Simulation summary

TiVO4 (No. 119), I-4m2 starting geometry
functional: HSE03
net magnetic moment μ: 0.2 μ_B/atom

ZrTa (No. 65)
functional: r2SCAN meta-GGA
cell volume per atom: 20 Å³/atom

CsFeTe2O6 (P63mc)
functional: PBE+U
net magnetic moment μ: 0.5 μ_B/atom

TiNi (No. 51), pressure: 9 GPa
functional: DFT (PBE)
electronic density of states near the Fermi level (within about 0.4 eV): 1.030 states/eV per atom

t-HfO2, [001], [100] shear strain component = +4.5%
functional: PET-OMat-S (machine-learned potential)
remark: without LO-TO splitting
highest Γ-point phonon frequency: 664 1/cm
experiment: unstrained HfO2 (P21/c): highest zone-centre phonon = 773 cm⁻¹ (Raman scattering)

Na3AgO (No. 221)
functional: DFT (PBEsol)
directional harmonic mean hole mass ⟨1/mh*⟩⁻¹: 0.299 m_e
G_Hill: 19.44 GPa
isotropic Young's modulus in the Voigt–Reuss–Hill (VRH) scheme: 48.21 GPa
elastic tensor component C11: 60.81 GPa
elastic tensor component C12: 15.94 GPa

ordered Ba0.5Sr0.5NbO3 (No. 123)
functional: DFT (PBEsol)
formation energy from the elements: -3.0 eV per atom

CeOSe (No. 216)
functional: SevenNet-0 (machine-learned potential)
remark: without LO-TO splitting
highest Γ-point phonon frequency: 211 1/cm

ordered CdS0.5Te0.5 (No. 160)
functional: DFT (PBEsol)
cell volume per atom: 29 Å³/atom

WReS4 (No. 187)
functional: r2SCAN meta-GGA
electronic density of states near the Fermi level (within about 0.2 eV): 0.611 states/eV per atom

WO3 (P1), -1.5% biaxial strain in the (001) plane
functional: DFT (PBE)
lattice parameter along the a axis: 7.282 Å
b-axis lattice constant: 7.591 Å
c-axis lattice parameter: 8.356 Å
density: 5.939 g/cm³
mean NN distance: 1.829 Å
minimum first-shell distance around W: 1.717 Å
experiment: unstrained WO3 (monoclinic, P21/c): density = 7.2 g/cm³

Cs2NaLaCl6 (No. 139)
functional: r2SCAN meta-GGA
lattice parameter along the a axis: 7.764 Å
c-axis lattice parameter: 10.98 Å
density: 3.214 g/cm³
mean NN distance: 2.961 Å
experiment: Cs2NaLaCl6 (elpasolite, Fm-3m): density = 3.26 g/cm³ (single crystal, Ce-doped)

ordered GaP0.5As0.5 (No. 8), uniaxial [100] strain of +3%
functional: DFT (PBEsol)
cell volume per atom: 22 Å³/atom

Co2Al (No. 164)
functional: SevenNet-l3i5 (machine-learned potential)
G_Hill: 67.22 GPa
isotropic Young's modulus in the Voigt–Reuss–Hill (VRH) scheme: 183.3 GPa
elastic tensor component C11: 366.7 GPa
elastic tensor component C12: 166.6 GPa
elastic tensor component C13: 148.2 GPa
elastic tensor component C33: 355.5 GPa

Mg4VN4 (P-43m), +2.4% biaxial strain in the (110) plane
functional: LAK
electronic density of states near the Fermi level (within about 0.2 eV): 0.227 states/eV per atom
spin polarization near the Fermi level: 100 %
largest local magnetic moment (spin contribution): 1.104 μB

Nb2WVO8 (Pmmm)
functional: LDA (VWN)
net magnetic moment μ: 0.2 μ_B/atom

GaAl3N4 (Pm), +1.2% uniaxial strain along [100]
functional: DFT (PBEsol)
strain energy per atom: 1.452 meV per atom
uniaxial stress (tension positive): 3.709 GPa

Hf3TiAl2C2 (P-3m1), P-3m1 order with 17% unlike pairs
functional: r²SCAN+rVV10
electronic density of states near the Fermi level (within about 0.4 eV): 0.309 states/eV per atom

Mg2SSe (R3m)
functional: DFT (PBEsol)
compression modulus: 53 GPa

MoSeTe (No. 187)
functional: DFT (PBE)
computed lowest direct bandgap: 0.640 eV

ordered Sn0.6Ge0.4 (No. 166)
functional: rVV10
electronic density of states near the Fermi level (within about 0.2 eV): 0.541 states/eV per atom

hexagonal ZnS, -2.4% (11-20) biaxial strain
functional: DFT (PBE)
computed Eg: 2.2 eV
experiment: unstrained ZnS (2H, P63mc): band gap = 3.91 eV (2 K, gap at Gamma)

Sn2Pb3CGe4 (R3m)
functional: DFT (PBEsol)
cell volume per atom: 28 Å³/atom

Fe2CoNi (P4/mmm), on the lattice of Fe2CoPd
functional: DFT (PBEsol)
mean NN distance: 2.563 Å
average distance from the Ni site to its 12 nearest neighbors: 2.577 Å